Calculated properties

Ba₃BrCl₅ (Amm2)
functional: r2SCAN
mean Cl–neighbor distance (4 nearest neighbors): 3.262 Å

NaLuO2 (R3m)
functional: PBEsol
average volume per atom: 13 A^3/atom

In₃Al₃PSb₅ (P3m1)
functional: HSE06
computed band gap E_g: 0.2 eV

V₂Cu₃Zn (P4/mmm)
functional: r2SCAN
phonon-limited basal-plane resistivity at 300 K: 16.71 μΩ-cm
phonon resistivity ρ_ph parallel to c at T = 300 K: 38.70 μΩ-cm
dimensionless electron–phonon coupling λ_el-ph: 0.583
electronic mean free path at T = 300 K: 4.375 nm

Li₂CaTiO₄ (I4̄2m)
functional: PBEsol+D3(BJ)
ε_s: 11

CdPbBi₂ (I4̄2d)
functional: WC
remark: doubtful: it includes the strain energy of another functional's geometry
enthalpy of formation: 0.2 eV/atom

IrGe (P2₁3)
functional: PBEsol
average volume per atom: 14 A^3/atom
observed: IrGe (Pnma): volume = 15.37 Å³/atom (diffraction)

BaMgTe₂ (R3̄m)
functional: LDA
computed band gap E_g: 1.3 eV